## Fe4Ni [I4/m], (110) surface, 4.5 Å film
DFT (PBE) results
density of states within about 0.2 eV of the Fermi level: 1.276 states/eV per atom
spin polarisation near the Fermi level: -68.29 %
largest spin moment on one atom: 2.890 μB

## anti-CdI2-type disilver monofluoride
DFT (PBE) results
density of states within about 0.2 eV of the Fermi level: 0.128 states/eV per atom

## NiAs-type AuSn, Al dopant on a Sn site (AlSn), 1 in 16
DFT (PBEsol) results
lattice constant a: 4.306 Å
lattice constant c: 5.526 Å
mean distance from the doped site to its 6 nearest neighbours: 2.699 Å
change in volume per atom: -1.527 %

## TiHfCN [#160], (11-20) surface, 4.7 Å film
DFT (PBEsol) results
density of states within about 0.2 eV of the Fermi level: 0.366 states/eV per atom

## Zn2Al3 [#71]
PBE+D3 results
formation energy: 0.02 eV/atom

## wurtzite mercury(II) sulfide
PET-OMat-S (machine-learned potential) results
volume: 27.0 Å³/atom
lab value: HgS (F-43m): volume = 25.05 Å³/atom (diffraction)

## Hf2ZrS5Te [#156], neutral Te vacancy (VTe), 36-atom cell, from the pure elements
PBE+D3(BJ) results
remark: doubtful
formation energy: 2.86 eV

## GdScO3 [P-3m1]
DFT (PBE) results
formation energy: -3.35 eV/atom

## Si3C [#31], B dopant on a C site (BC), 1 in 8
GFN1-xTB (tight binding) results
density of states within about 0.4 eV of the Fermi level: 0.164 states/eV per atom

## TaMoSe4 [#12], 2D form, 2 layers
PBE+D3(BJ) results
mean distance to the nearest neighbour: 2.556 Å
height between the outermost atoms: 9.680 Å
mean spacing of the layers: 6.317 Å

## Ba2YNbO6 [Fm-3m], (110) surface, 5.9 Å film
HSE06@PBE results
electron affinity: 2.47 eV

## As2Te3, neutral Te-on-As antisite in a sheet, 30-atom cell
DFT-LDA results
net spin moment of the cell: 1 μB
largest spin moment on one atom: 0.512 μB

## PbSiGe2 [P3m1]
DFT (PBE) results
volume: 27.3 Å³/atom

## gamma-molybdenum monocarbide, (11-20) surface, 10.2 Å film
DFT-LDA results
work function: 4.57 eV
lab value: MoC (phase not stated): work function = 3.8 eV

## Cd2Hg2ZnS5 [Imm2], (100) surface, 4.1 Å film
DFT (PBEsol) results
ionization energy: 5.66 eV

## ZnSnO2 [#8]
DFT-LDA results
theoretical band gap: 1.20 eV